Computed values

Crystal, Space group, System, Theory, Conduction band minimum below the vacuum level [eV], measured
4H diamond (carbon), -, "(0001) face, film thickness: 12.4 Å, termination: H", PBEsol, 0.81, -
α-quartz BeF2, P3121, "(0001) surface, 7.0 Å film", r²SCAN, 2.14, -
Pb₃S₂Se (10-10) surface, P-3m1, film 11.0 angstroms in thickness, PBEsol, 4.14, -
orthorhombic perovskite strontium zirconium oxide (100) surface, Pnma, film 5.8 angstroms in thickness, PBEsol, 1.72, -
CuLiH₂ (110) surface, I-42d, film 9.0 angstroms in thickness, HSE06, 2.24, -
ordered MgTe₀.₂₅Se₀.₇₅ (11-20) surface, R3m, film 4.3 angstroms in thickness, PBEsol, 2.99, -
bismuth(III) arsenate (001) surface, I4₁/a, film 5.8 angstroms in thickness, PBEsol, 4.58, -
orthorhombic germanium(II) sulfide, Pnma, "nanosheet, 2 monolayers", LDA, 3.74, GeS (Pnma): electron affinity 4.11 eV (photoemission ionisation energy minus band gap)
SiGe, P-6m2, "(0001) surface, 19.4 Å film, hydrogen-capped", SCAN, 3.72, -
Cd₂PbS₃ (100) surface, Imm2, film 8.4 angstroms in thickness, PBEsol, 3.37, -
MgLiP, P-62m, "(10-10) surface, 5.7 Å film", PBE, 3.54, -
caesium hexafluorosilicate (110) surface, Fm-3m, film 9.4 angstroms in thickness, HSE06@PBE, 1.16, -